DFT results

r²SCAN run on trigonal Ni₂AuCuSn₄ (No. 164) finished: unit cell dimension a = 4.067 Å, c = 10.40 Å, ρ_calc = 9.502 g/cm3, mean nearest-neighbor separation = 2.586 Å
r²SCAN run on hexagonal SrMgAl₄ (No. 191), using the SrMgGa₄ cell parameters finished: density of states N(E) averaged over approximately EF ± 0.2 eV = 0.360 states/eV per atom
RS-DDH run on cubic ScB₃N₄ (No. 215) finished: computed lowest direct bandgap = 4.839 eV
GGA-PBEsol run on tetragonal La₂Cu₂S₅ (No. 84) finished: unit cell dimension a = 7.683 Å, c = 6.494 Å, ρ_calc = 4.897 g/cm3, mean nearest-neighbor separation = 2.473 Å
MACE-MPA-0+D3(BJ) (machine-learned potential) run on triclinic ZrPtS₄ (No. 2) finished: bulk modulus K = 40 GPa
mBJ run on orthorhombic Hg₂Cd₃S₃Se₂ (No. 44) finished: average electron effective mass = 0.16 m0
rMGGAC run on NbMnGa (P63/mmc) (remark: doubtful) finished: electron spin polarization in an energy window around EF = 11.90 %
HSE03 run on cubic HfGaIr₂ (No. 225) finished: computed band gap = 0.0 eV
SevenNet-0 (machine-learned potential) run on cubic TiRhCoPb (No. 216) (remark: not the ground state) finished: bulk modulus K = 160 GPa
PET-OMat-S (machine-learned potential) run on CoNiAg14 (Cmmm) finished: volume per atom = 17 Å³ per atom
HSE run on orthorhombic Ag₂HgGeSe₄ (No. 31), using the Ag₂HgSnSe₄ cell parameters finished: computed band gap = 0.5 eV
RPA@PBEsol run on tetragonal Ni₂FeCo (No. 119) (remark: doubtful: it includes the strain energy of another functional's geometry) finished: E_form = 0.0 eV per atom
SevenNet-l3i5 (machine-learned potential) run on trigonal InMgTiCl₆ (No. 149) finished: elastic tensor component C44 = 6.57 GPa, ν_VRH = 0.305, longitudinal sound velocity vl (polycrystalline) = 3.211 km/s, S-wave velocity of the polycrystalline material = 1.700 km/s, Debye temperature from elastic constants = 186.3 K
GGA-PBEsol run on tetragonal copper aluminium disulphide (No. 84) finished: volume per atom = 22 Å³ per atom; vs measured: CuAlS2 (I-42d): volume 18.57 Å³/atom (diffraction)
mBEEF run on Nb4Ga3 (P6/mmm) finished: density of states N(E) averaged over approximately EF ± 0.2 eV = 0.769 states/eV per atom
HSE run on SrHfGe2O6 (F-43m), on the lattice of SrHfPb2O6 finished: computed band gap = 3.1 eV
GGA-PBEsol run on In6AlAs6P (R3m) finished: E_form = -0.2 eV per atom
HSE run on Zr4O2SbS (P-6m2), on the lattice of Zr4C2SbS finished: computed band gap = 0.0 eV
HSE run on rhombohedral ordered Hg₀.₄Cd₀.₆Te (No. 160) finished: volume per atom = 35 Å³ per atom
SevenNet-0+D3(BJ) (machine-learned potential) run on triclinic ScAl₃P₄S₁₂Se₄ (No. 1) finished: E_form = -0.7 eV per atom
GGA-PBEsol run on cubic LaOs₄As₁₂ (No. 204), uniaxially strained by -1.6% along [111] finished: volume per atom = 18 Å³ per atom
TM run on beta-diplutonium trioxide finished: maximum site-projected spin moment = 4.942 Bohr magnetons; vs measured: ordered moment 0.6 μB (powder, for Pu, neutron diffraction below the Neel temperature of 19 K)
r²SCAN run on TiPt2Al (P4/mmm), -2% biaxial strain in the (001) plane (remark: without LO-TO splitting) finished: highest Γ-point phonon frequency = 360 cm⁻¹
SCAN run on rhombohedral KTlBa₂Br₆ (No. 146) (remark: doubtful: it includes the strain energy of another functional's geometry) finished: E_form = -2.1 eV per atom
rev-vdW-DF2 run on orthorhombic carbon dioxide (No. 62), at a pressure of 4 GPa (remark: without LO-TO splitting) finished: highest Γ-point phonon frequency = 2350 cm⁻¹; vs measured: CO2 (alpha-CO2 (cubic), Pa-3): highest zone-centre phonon 2344 cm⁻¹ (film, 65 K, infrared transmission spectroscopy)
PET-MAD-S 1.6 (machine-learned potential) run on hexagonal ZrIrAl (No. 189) finished: volume per atom = 17 Å³ per atom
HSE run on Au2Pb5 (R-3m) finished: density of states N(E) averaged over approximately EF ± 0.2 eV = 0.432 states/eV per atom
r²SCAN run on SrRhHgGa2 (P4/mmm) finished: ρ_calc = 7.388 g/cm3, mean nearest-neighbor separation = 2.627 Å, unit cell dimension a = 4.757 Å, c = 5.270 Å, ⟨dNN⟩ (Rh site, 6-fold coordination) = 2.464 Å
HSE run on N-Nb2O5 (C2/m), +3% biaxial strain in the (100) plane finished: computed band gap = 2.9 eV; vs measured: unstrained Nb2O5 (phase not stated): band gap 3.4 eV (approximate)
r2SCAN+rVV10 run on orthorhombic Ru₂PtAgAl₆ (No. 38) finished: E_form = -0.6 eV per atom
evGW@r2SCAN run on rhombohedral BeZn₃S₂Se₂ (No. 160) finished: computed band gap = 3.6 eV
SevenNet-l3i5 (machine-learned potential) run on tetragonal CrPd₃ (No. 139), -2.4% biaxial strain parallel to (001) finished: strain energy = 9.977 meV/atom, ⟨σ∥⟩ (tension positive) = -4.823 GPa